Calculated properties

Within vdW-DF-cx, tungsten semicarbide (P4/nmm, no. 129) is found to have a volume of 12.1 Å³ per atom.
Within r2SCAN+rVV10, TlSbSe2 (C2/m) is found to have a volume of 27.9 Å³ per atom. Experiment gives TlSbSe2 (Cmmm) a volume of 28.21 Å³/atom (diffraction).
Within r2SCAN meta-GGA, NaNb$_{2}$O$_{4}$ (Pnnm, no. 58) is found to have a theoretical band gap of 0.00 eV.
Within r2SCAN meta-GGA, the (01$\bar{1}$2) Mg$_{8}$TiHg$_{7}$ surface (R3m, no. 160) is found to have an adsorption energy of whole H2 in r2SCAN of -0.35 eV.
AgTi$_{6}$V$_{3}$NS$_{17}$ (Cm, no. 8) was studied in r2SCAN meta-GGA, where its formation energy equals -1.25 eV per atom.
Within r2SCAN meta-GGA, X2-lutetium oxyorthosilicate is found to have a volume of 12.8 Å³ per atom. In the lab, Lu2SiO5 (C2/c) shows a volume of 12.84 Å³/atom (293 K, diffraction).
Within r2SCAN meta-GGA, the dilute limit of Cu doping in hafnium mononitride (P6$_{3}$/mmc, no. 194) is found to have a heat of solution of Cu of 1.92 eV, a heat of solution of Cu at saturation of 1.92 eV, a change of volume by one atom of Cu of -2.0 Å³ and an excess of the heat at saturation over that from the element of 0.00 eV.
Cu$_{16}$Zn$_{7}$GeSi$_{8}$Te$_{16}$S$_{16}$ (P2, no. 3) was studied in r2SCANh, where its formation energy equals -0.43 eV per atom.
Within r2SCAN meta-GGA, K11La13N2S23 (Pm) is found to have a bulk modulus of 43 GPa.
NaMgZnAlTe$_{4}$ (I$\bar{4}$, no. 82) was studied in r2SCAN meta-GGA, where its shear modulus equals 13 GPa and its Young's modulus equals 34 GPa.
chromium(III) oxychloride (Pmmn, no. 59) was studied in r2SCAN+U+rVV10, where its shear modulus equals 36 GPa and its Young's modulus equals 87 GPa.
Within r2SCAN meta-GGA, GdGe₃₉SbTe₈Se₃₁ (P1) (remark: the magnetic order is undecided) is found to have a largest atomic moment of 7.00 μB, a magnetisation of 0.04 T and a lead of parallel spins over the best other order of 0.0 meV per magnetic atom.
Within r2SCAN meta-GGA, the (010) surface of Na2CaCl4 (Pbam) is found to have a surface energy of 0.24 J/m².
FeAsO$_{3}$ (R$\bar{3}$, no. 148) was studied in r2SCAN+U, where its shear modulus equals 22 GPa and its Young's modulus equals 55 GPa.
Within r2SCAN+rVV10, CsWS$_{3}$ (Immm, no. 71) is found to have a net magnetic moment of 0.00 μB per atom.
Cr3Si-type Nb$_{3}$Pt was studied in r2SCAN meta-GGA, where its volume equals 17.3 Å³ per atom. As measured, it has a volume of 17.16 Å³/atom (diffraction).
Within r2SCAN+rVV10, RhZn$_{2}$Ga (Cmme, no. 67) is found to have a volume of 13.6 Å³ per atom.
CdS (P42/mnm) was studied in r2SCAN+rVV10, where its net magnetic moment equals 0.00 μB per atom.
SrMgCl$_{4}$ (I4$_{1}$/a, no. 88) was studied in r2SCAN meta-GGA, where its volume equals 26.1 Å³ per atom.
Within r2SCAN+rVV10, Sc$_{2}$TeSe$_{2}$ (Fdd2, no. 43) is found to have a theoretical least direct gap of 0.55 eV.
Li$_{2}$Al$_{2}$W$_{3}$TeO$_{16}$ (Cmm2, no. 35) was studied in r2SCAN meta-GGA, where its bulk modulus equals 178 GPa.
Within r2SCAN+rVV10, Rb₂PrTe₂I (P3̄m1, no. 164) (remark: 4f moments left out) is found to have a net magnetic moment of 0.00 μB per atom.
Nd$_{4}$Cu$_{3}$Sb$_{8}$ (P$\bar{4}$2m, no. 111) was studied in r2SCAN meta-GGA, where its formation energy equals -0.82 eV per atom.
Within r2SCAN+rVV10, the (110) Si$_{3}$C$_{5}$ surface (P$\bar{4}$3m, no. 215) (remark: a learned potential puts a cut that couldn't be used 0.32 J/m² lower) is found to have a semilocal ionisation energy of 6.55 eV and a semilocal electron affinity of 4.89 eV.
Within HSE06 hybrid DFT, NaCdIn2(PO4)3 (C2/c) is found to have a theoretical band gap of 5.18 eV.
Mg₆CdMnGa₈Al₈O₃₂ (P1) was studied in PBE0, where its formation energy equals -2.58 eV per atom.
Within r2SCAN meta-GGA, NiZn$_{2}$ (Cmcm, no. 63) is found to have a formation energy of -0.19 eV per atom.
Pt$_{2}$CoAl (P4/mmm, no. 123) was studied in r2SCAN meta-GGA, where its formation energy equals -0.65 eV per atom.
PKU-5 (Al4B6O15) was studied in r2SCAN meta-GGA, where its theoretical band gap equals 6.59 eV.
KSr$_{2}$Nb$_{3}$Os$_{8}$Sn$_{5}$ (P4/mmm, no. 123) was studied in r2SCAN meta-GGA, where its shear modulus equals 31 GPa and its Young's modulus equals 77 GPa.
Within HSE06 hybrid DFT, Ca2TiVO6 (P21/c) is found to have a theoretical band gap of 2.01 eV.
Within r2SCAN+rVV10, the (110) surface of PbSeO4 (C2/c) is found to have an ionization potential of 6.65 eV.